DFT results

DFT (PBEsol) run on O₈Ti₂WZr (Pmmm, orthorhombic) (remark: doubtful) finished: density of states within about 0.4 eV of the Fermi level = 0.451 states/eV per atom
DFT (r2SCAN) run on tetragonal perovskite BaO₃Ti finished: lattice constant a = 3.982 Å, density = 5.983 g/cm³, mean distance to the nearest neighbour = 2.096 Å; vs experiment: a = 3.99, c = 4.03 Å (tetragonal perovskite), density = 6.02 g/cm³ (perovskite)
DFT (PBEsol) run on O₆Pb₂SnTi (Pmm2, orthorhombic), +4.5% shear strain between [100] and [001] (remark: doubtful) finished: hole mass (harmonic mean over directions) = 0.586 m_e
DFT (LDA) run on NaZnAs (P4/nmm), +2.25% biaxial strain in the (001) plane finished: volume = 20 Å³/atom
rVV10 run on AlBCSe (P3m1, trigonal) (remark: without LO-TO splitting) finished: top optical phonon = 956 cm-1
DFT (PBE) run on CrFeAs2 (Pmc21) (remark: doubtful) finished: volume = 15 Å³/atom
PET-MAD-S 1.6+D3(BJ) (machine-learned potential) run on cubic GaSb finished: shear modulus (Hill average) = 28.93 GPa, Young's modulus (Hill average) = 73.05 GPa, elastic constant C11 = 77.05 GPa, elastic constant C12 = 38.44 GPa, elastic constant C44 = 37.94 GPa, Poisson's ratio (Hill average) = 0.263; vs experiment: shear modulus = 34.2 GPa (isotropic average of measured elastic constants), Young's modulus = 76 GPa (cubic, 298 K), C11 = 88.39 GPa (single crystal, 298 K), C12 = 40.3 GPa (at 298 K, from ultrasonic wave velocities), C44 = 43.16 GPa (single crystal, 298 K), Poisson's ratio = 0.3 (sphalerite)
HSE06@PBE run on GaInN₂ (R3m, rhombohedral), +1% uniaxial strain along [0001] finished: calculated band gap = 1.1 eV; vs experiment: In0.5Ga0.5N (alloy, wurtzite, P63mc): band gap = 1.75 eV (film, 295 K, optical absorption)
rev-vdW-DF2 run on SnMoSe4 (P3m1), at 4 GPa finished: lattice constant a = 3.565 Å, lattice constant c = 11.70 Å, density = 6.843 g/cm³, mean distance to the nearest neighbour = 2.619 Å, mean distance from the Se site to its 3 nearest neighbours = 2.620 Å
DFT (r2SCAN) run on Cd₆SSeTe₄ (P3, trigonal) finished: mean electron mass = 0.10 m_e
DFT (PBE) run on CGe₂PbSi₂ (P3m1, trigonal) finished: bulk modulus = 56 GPa
DFT (PBEsol) run on Ti2GaAl (Cmmm), -0.75% biaxial strain in the (100) plane (remark: doubtful) finished: longest distance from Ga to its first shell of neighbours = 2.799 Å
r²SCAN+rVV10 run on rhombohedral GeSe finished: volume = 23 Å³/atom; vs experiment: GeSe (Pnma): volume = 22.57 Å³/atom (diffraction)
HSEsol run on CrN (I4/mmm) finished: net moment = 0.0 μB/atom
DFT (PBEsol) run on HfPtSe₄, freestanding sheet (remark: without LO-TO splitting) finished: top optical phonon = 231 cm-1
DFT (r2SCAN) run on MoS₂Te₂W (P6̄m2, hexagonal) (remark: doubtful: it includes the strain energy of another functional's geometry) finished: energy of formation = -0.5 eV/atom